First-principles data

Within DFT (PBEsol), Ga3AlAs4 (Pm) is found to have a cell parameter a of 6.940 Å, a b of 4.015 Å and a cell parameter along the c axis of 13.21 Å.

Within DFT (PBEsol), Cu_{Co} in TaCo2Al (P4/mmm) (12.5% Cu substitution) is found to have a cell parameter a of 2.773 Å, a cell parameter along the c axis of 6.552 Å, an average of the 13 shortest interatomic distances from the doping site of 2.673 Å and an atomic volume change ΔΩ/Ω0 of 0.992 %.

Within DFT (PBEsol), PbCdTe2 (R-3m) is found to have a cell parameter a of 4.406 Å and a cell parameter along the c axis of 21.47 Å.

Within DFT (PBEsol), TaTiN2 (P-6) is found to have a cell parameter a of 5.112 Å and a cell parameter along the c axis of 5.674 Å.

Within DFT (PBE), F_{O} (site 2 of 3) in Li5TaO5 (C2/m) (10% F substitution) is found to have a cell parameter a of 9.852 Å, a b of 4.034 Å, a cell parameter along the c axis of 5.936 Å, an average of the 6 shortest interatomic distances from the doping site of 2.199 Å and an atomic volume change ΔΩ/Ω0 of 1.441 %.

Within DFT (PBEsol), Ba substituting for Na (site 1 of 2) in Na3PaF8 (I4/mmm) (1 in 6) is found to have a cell parameter a of 5.680 Å, a cell parameter along the c axis of 10.95 Å, an average of the 8 shortest interatomic distances from the doping site of 2.567 Å and an atomic volume change ΔΩ/Ω0 of 9.272 %.

Within DFT (PBE), Sb_{Si} in GeSiO4 (Cmmm) (on 1 of 4 sublattice sites) is found to have a cell parameter a of 6.347 Å, a b of 6.332 Å, a cell parameter along the c axis of 2.889 Å, an average of the 6 shortest interatomic distances from the doping site of 2.042 Å and an atomic volume change ΔΩ/Ω0 of 8.399 %.

Within DFT (PBEsol), α-MoGe2 is found to have a cell parameter a of 6.322 Å, a b of 3.435 Å, a cell parameter along the c axis of 8.550 Å, a density of 8.630 g cm⁻³, a mean nearest-neighbor separation of 2.577 Å and a closest atom–atom distance of 2.533 Å. As measured, it has a = 6.343, b = 3.451, c = 8.582 Å (diffraction, on the paper's own axes). As measured, MoGe2 (β, MoSi2 type, I4/mmm) has a density of 8.91 g/cm³ (X-ray).

Within DFT (PBE), Sn_{Ga} in GaP (P3m1) (+0.75% biaxial strain in the (0001) plane, 1/18 doping) is found to have a cell parameter a of 3.909 Å, a cell parameter along the c axis of 6.381 Å, an average of the 4 shortest interatomic distances from the doping site of 2.545 Å and an atomic volume change ΔΩ/Ω0 of 0.110 %.

B1 MgO was studied in DFT (r2SCAN), where its cell parameter a equals 4.195 Å, its density equals 3.626 g cm⁻³, its mean nearest-neighbor separation equals 2.098 Å and its mean Mg–neighbor distance (6 nearest neighbors) equals 2.098 Å. As measured, it has a = 4.2 Å (rock salt, powder XRD) and a density of 3583 kg/m³ (periclase).

Bi substituting for Mo (site 2 of 3) in WMo3STe7 (P3m1) (11.1% Bi) was studied in rev-vdW-DF2, where its cell parameter a equals 3.540 Å, its cell parameter along the c axis equals 27.68 Å, its average of the 6 shortest interatomic distances from the doping site equals 3.035 Å and its atomic volume change ΔΩ/Ω0 equals 2.975 %.

Cd substituting for Bi in NaBiF4 (R-3m) (1 in 4) was studied in DFT (r2SCAN), where its cell parameter a equals 4.012 Å and its average of the 8 shortest interatomic distances from the doping site equals 2.380 Å.

Within DFT (PBEsol), Ga5PAs4 (R3m) is found to have a cell parameter a of 3.973 Å and a cell parameter along the c axis of 48.59 Å.

Within DFT (PBEsol), Sb substituting for Ge (site 1 of 3) in Ge3Sn3N8 (Pm) (1 in 6) is found to have a cell parameter a of 8.533 Å, a b of 3.319 Å, a cell parameter along the c axis of 8.511 Å, an average of the 4 shortest interatomic distances from the doping site of 2.031 Å and an atomic volume change ΔΩ/Ω0 of 3.167 %.

A freestanding sheet of Sn2GeSe6 was studied in DFT (r2SCAN), where its cell parameter a equals 3.762 Å, its b equals 19.55 Å, its mean nearest-neighbor separation equals 2.634 Å, its thickness excluding van der Waals radii equals 3.200 Å and its mean Se–neighbor distance (3 nearest neighbors) equals 2.667 Å.

Ge substituting for As (site 4 of 4) in GaAl4As4Sb (Cm) (1 in 12) was studied in DFT (PBE), where its cell parameter a equals 7.138 Å, its b equals 4.128 Å, its cell parameter along the c axis equals 17.09 Å, its average of the 4 shortest interatomic distances from the doping site equals 2.470 Å and its atomic volume change ΔΩ/Ω0 equals 0.086 %.

A thin (100)-oriented layer of Pt2Pd3 (~8 Å thick ({211} of the parent cubic lattice)) was studied in DFT (PBE), where its cell parameter a equals 2.789 Å, its b equals 6.852 Å, its mean nearest-neighbor separation equals 2.709 Å and its thickness excluding van der Waals radii equals 7.003 Å.

Sn_{In} (site 2 of 2) in Sc2In2AlGaN6 (Pmm2) (on 1 of 4 sublattice sites) was studied in DFT (PBE), where its cell parameter a equals 3.155 Å, its b equals 4.571 Å, its cell parameter along the c axis equals 9.515 Å, its average of the 6 shortest interatomic distances from the doping site equals 2.307 Å and its atomic volume change ΔΩ/Ω0 equals 1.067 %.

Hf substituting for Ta in TaNi3 (Pmmn) (1 in 8) was studied in DFT (PBE), where its cell parameter a equals 4.247 Å, its b equals 5.132 Å, its cell parameter along the c axis equals 4.572 Å, its average of the 12 shortest interatomic distances from the doping site equals 2.648 Å and its atomic volume change ΔΩ/Ω0 equals 0.677 %.

SnPt3S6Se2 (P3m1) was studied in PBE+D3(BJ), where its cell parameter a equals 3.648 Å and its cell parameter along the c axis equals 20.06 Å.

Within DFT (PBE), Sn_{Sc} in ScTlS2 (P63/mmc) (12.5% Sn substitution) is found to have a cell parameter a of 3.826 Å, a cell parameter along the c axis of 14.99 Å, an average of the 6 shortest interatomic distances from the doping site of 2.681 Å and an atomic volume change ΔΩ/Ω0 of 1.404 %.

Pb_{Na} in NaLuO2 (I41/amd) (on 1 of 8 sublattice sites) was studied in DFT (PBE), where its cell parameter a equals 4.555 Å, its cell parameter along the c axis equals 10.40 Å, its average of the 4 shortest interatomic distances from the doping site equals 2.436 Å and its atomic volume change ΔΩ/Ω0 equals 4.518 %.

A freestanding sheet of MnPSe3 was studied in DFT (PBEsol), where its cell parameter a equals 6.228 Å, its mean nearest-neighbor separation equals 2.301 Å, its thickness excluding van der Waals radii equals 3.324 Å and its mean nearest-neighbor distance dNN(Se) equals 2.218 Å.

Se substituting for S in Zr2CS MAX phase (P63/mmc) (1 in 8) was studied in DFT (r2SCAN), where its cell parameter a equals 3.436 Å, its cell parameter along the c axis equals 12.25 Å, its average of the 6 shortest interatomic distances from the doping site equals 2.740 Å and its atomic volume change ΔΩ/Ω0 equals 0.832 %.

Si_{Ga} in In2GaAlN4 (Cm) (25% Si substitution) was studied in DFT (r2SCAN), where its cell parameter a equals 10.96 Å, its b equals 3.296 Å, its cell parameter along the c axis equals 5.822 Å, its average of the 4 shortest interatomic distances from the doping site equals 1.785 Å and its atomic volume change ΔΩ/Ω0 equals -0.707 %.

Within DFT (r2SCAN), Li substituting for Zn in β-brass (CuZn) (Pm-3m) (25% Li) is found to have a cell parameter a of 2.913 Å, an average of the 8 shortest interatomic distances from the doping site of 2.523 Å and an atomic volume change ΔΩ/Ω0 of -1.045 %.

Within DFT (PBE), tetragonal SiS2 (I-42d) is found to have a cell parameter a of 5.650 Å, a cell parameter along the c axis of 8.716 Å, a density of 2.201 g cm⁻³, a mean nearest-neighbor separation of 2.154 Å and a closest atom–atom distance of 2.154 Å. Measurements on it find a = 5.42, c = 8.718 Å (diffraction). Measurements on SiS2 (Ibam) find a density of 2020 kg/m³, or 2.02 g/cm³ (298 K).

Within DFT (PBEsol), P_{S} in Pt2SSe2Te (Cm) (on 1 of 6 sublattice sites) is found to have a cell parameter a of 11.74 Å, a b of 3.786 Å, a cell parameter along the c axis of 6.553 Å, an average of the 3 shortest interatomic distances from the doping site of 2.420 Å and an atomic volume change ΔΩ/Ω0 of -0.725 %.

Within DFT (r2SCAN), a freestanding sheet of GaTe is found to have a cell parameter a of 4.093 Å, a b of 7.078 Å, a mean nearest-neighbor separation of 2.553 Å, a thickness excluding van der Waals radii of 4.941 Å and a mean Ga–neighbor distance (4 nearest neighbors) of 2.613 Å.

Cd2HgTe3 (I-4m2) was studied in DFT (r2SCAN), where its cell parameter a equals 4.652 Å and its cell parameter along the c axis equals 19.61 Å.

3C-SiC (F-43m) was studied in DFT (r2SCAN), where its cell parameter a equals 4.355 Å, its density equals 3.224 g cm⁻³, its mean nearest-neighbor separation equals 1.886 Å and its minimum interatomic distance excluding H atoms equals 1.886 Å. As measured, it has a = 4.35 Å (fcc) and a density of 3.15 g/cm³ (β, single crystal, whisker).

Within DFT (PBEsol), a thin (110)-oriented layer of RuRhAl2 (thickness ≈ 10 Å) is found to have a cell parameter a of 4.202 Å, a b of 5.951 Å, a mean nearest-neighbor separation of 2.548 Å and a thickness excluding van der Waals radii of 8.409 Å.